First-principles data

ZrHf3O8 [Cmmm, No. 65]
functional: HSE06@PBE
calculated electronic band gap: 5.70 eV

calcite CaCO3 [R-3c]
functional: SCAN
calculated electronic band gap: 5.75 eV

LiAg(001) surface [I41/amd, No. 141], 4.5 Å thin film
functional: PBEsol+D3
calculated electronic band gap: 0.00 eV

BiSbS3 [R3m]
functional: PBE+D3(BJ)
calculated electronic band gap: 0.39 eV

GeSiO4 [C2221, No. 20]
functional: HSE06@PBE
calculated electronic band gap: 6.31 eV

Sc2AlInN4 [Pmm2, No. 25]
functional: PBE0
calculated electronic band gap: 3.04 eV

Ti2CSi [Pmc21], (010) surface, 14.1 Å film
functional: RPBE
calculated electronic band gap: 0.00 eV

wurtzite gallium(III) phosphide [P63mc, No. 186]
functional: PBEsol
calculated electronic band gap: 1.30 eV
experiment: GaP (P63mc): band gap = 2.19 eV (nanostructure, film, 10 K, photoluminescence excitation)

CoNiAs2 [P-3m1, No. 164]
functional: vdW-DF-C09
calculated electronic band gap: 0.00 eV

LaRhSi3(100) surface [I4mm, No. 107], 8.5 Å thin film
functional: r2SCAN
calculated electronic band gap: 0.00 eV
experiment: bulk LaRhSi3 (I4mm): band gap = 0 eV (a metal, no gap)

2H-SiGe(11-20) surface, d_slab = 3.9 Å, hydrogen termination
functional: HSE06@PBE
calculated electronic band gap: 3.68 eV
experiment: Si0.5Ge0.5 (alloy, amorphous): optical gap = 1.45 eV (film, hydrogenated a-Si,Ge:H, about 50 at.% Ge, glow discharge, Tauc plot)

copper indium oxide(11-20) surface [P3m1, No. 156], 8.6 Å thin film
functional: revPBE+D3(BJ)
calculated electronic band gap: 0.00 eV

Hg2TeSe [P-4m2, No. 115]
functional: LAK
calculated electronic band gap: 0.00 eV

KNaPbPN [Pmm2, No. 25]
functional: HSE06
calculated electronic band gap: 0.00 eV

zinc-blende CuCl [F-43m], (110) surface, 16.9 Å film
functional: PBEsol
calculated electronic band gap: 1.37 eV
experiment: bulk CuCl (F-43m): band gap = 3.4 eV

zircon-type LuVO4 [I41/amd], (110) surface, 7.4 Å film
functional: HSE06
calculated electronic band gap: 4.15 eV
experiment: bulk LuVO4 (I41/amd): band gap = 3.79 eV (normal-incidence reflectance maximum)